First-principles data

## ordered Zr0.25Ti0.75O2 [P2, No. 3], at p = 10 GPa
AM05 results
mean atomic volume: 10 Å³/atom

## NbW [Cmmm, No. 65]
MACE-MPA-0 (machine-learned potential) results
mean atomic volume: 17 Å³/atom

## Fe2Co2PdPtMnNi [R3m]
r2SCAN meta-GGA results
mean atomic volume: 13 Å³/atom

## TiW [Pm-3m, No. 221], ε_[111] = +2.4%, uniaxial
SevenNet-0 (machine-learned potential) results
mean atomic volume: 16 Å³/atom

## Co2HfSi2 [I4/mmm, No. 139]
PET-MAD-S 1.6 (machine-learned potential) results
mean atomic volume: 13 Å³/atom

## MoN2Nb [P4/mmm, No. 123]
GGA-PBEsol results
mean atomic volume: 10 Å³/atom

## Cs2Au2Br5Cl [Fmm2], +1.5% biaxial strain in the (001) plane
GGA-PBE results
mean atomic volume: 37 Å³/atom

## MnPd2 [Pnma, No. 62], ε_[001] = +1%, uniaxial
CHGNet 0.3.0 (machine-learned potential) results
remark: doubtful: it relaxed to a cell whose proportions differ from the given one's by over 8%
mean atomic volume: 15 Å³/atom

## ZrTiO4 [P-4m2], at 10 GPa
PET-OMat-S (machine-learned potential) results
mean atomic volume: 10 Å³/atom

## MoReTe4 [P-6m2, No. 187]
PBE+D3(BJ) results
mean atomic volume: 24 Å³/atom

## Co5Cu [P-3m1, No. 164], -0.8% biaxial strain parallel to (0001)
MACE-MPA-0 (machine-learned potential) results
mean atomic volume: 11 Å³/atom

## MgO8Ti4 [R-3m, No. 166], +0.8% biaxial strain parallel to (0001)
r2SCAN meta-GGA results
mean atomic volume: 11 Å³/atom

## tetragonal PbTiO3 [P4mm], +1.6% uniaxial strain along [110]
PET-OMat-S (machine-learned potential) results
remark: doubtful: it relaxed to a cell whose proportions differ from the given one's by over 8%
mean atomic volume: 14 Å³/atom
lab value: unstrained PbTiO3 (P4mm): volume = 12.63 Å³/atom (diffraction)

## Fe4LaP12 [Im-3, No. 204], -0.5% biaxial strain parallel to (001)
GGA-PBEsol results
mean atomic volume: 14 Å³/atom
lab value: unstrained Fe4LaP12 (Im-3): volume = 14.13 Å³/atom (diffraction)

## NbO8SbSr4 [C2/m, No. 12]
GGA-PBE results
mean atomic volume: 16 Å³/atom

## YInAlN3 [I4mm]
SevenNet-0+D3(BJ) (machine-learned potential) results
mean atomic volume: 12 Å³/atom